Calculated properties

Task: estimate the DFT-PBE result for ordered V3Al0.5In0.5 in Pm-3.
Answer: volume per atom 14.7 Å3/atom

Task: estimate the GFN1-xTB (tight binding) result for ZrSi5N8 in Pm.
Answer: hole effective mass (harmonic mean over directions) 2.101 m₀, G_Hill 52.47 GPa, VRH Young's modulus 141.3 GPa, Poisson's ratio (Voigt–Reuss–Hill average) 0.346 and longitudinal wave velocity of the polycrystalline aggregate 8.111 km/s

Q: What does SevenNet-0 (machine-learned potential) give for YInN2 in C2/m?
A: The G_Hill is 72.12 GPa, the VRH Young's modulus is 186.4 GPa, the Poisson's ratio (Voigt–Reuss–Hill average) is 0.292, the longitudinal wave velocity of the polycrystalline aggregate is 5.978 km/s, the v_t (polycrystal) is 3.239 km/s and the elastic Debye temperature θ_D is 446.5 K.

Q: What does rev-vdW-DF2 give for InGaNSb in P3m1 (under 1.5 GPa)?
A: The DOS within ~0.2 eV of E_F is 0.206 states/eV per atom and the average electron speed at the Fermi level is 3.951 10⁵ m/s.

Task: estimate the PBE+D3(BJ) result for alpha-lithium aluminum hexahydride (+1% [0001] uniaxial strain).
Answer: volume per atom 8.3 Å3/atom
As measured, unstrained Li3AlH6 (R-3) has a volume of 8.94 Å³/atom (diffraction).

Task: estimate the DFT-PBE result for a sheet of NbSeI2 (+1.2% biaxial strain in its plane).
Answer: E_vac − E_VBM 5.19 eV

Task: estimate the DFT (LDA) result for AuCuIn in P3m1 (remark: doubtful: it includes the strain energy of another functional's geometry).
Answer: formation energy from the elements 0.06 eV/atom

Task: estimate the PET-OMat-S (machine-learned potential) result for Zr3CN in R-3 (biaxially strained by -1% in the (0001) plane).
Answer: volume per atom 14.8 Å3/atom

Q: What does PBE0@PBE give for W2S3Se in Pm?
A: The calculated direct band gap is 2.507 eV.

Q: What does PET-OMat-S (machine-learned potential) give for Co3Pd2Ni2 in R3m (biaxially strained by +1.6% in the (0001) plane)?
A: The volume per atom is 12.6 Å3/atom.

Task: estimate the MACE-MPA-0 (machine-learned potential) result for Cd3Hg3Be5ZnS12 in P31m (biaxially strained by -4.5% in the (0001) plane).
Answer: volume per atom 19.2 Å3/atom

Q: What does WC give for ordered ZnS0.2Se0.8 in R3m (biaxially strained by +1% in the (0001) plane)?
A: The calculated direct band gap is 1.422 eV.
As measured, ZnS0.2Se0.8 (P63mc) has a band gap of 2.84 eV (nanostructure, UV-vis absorption edge).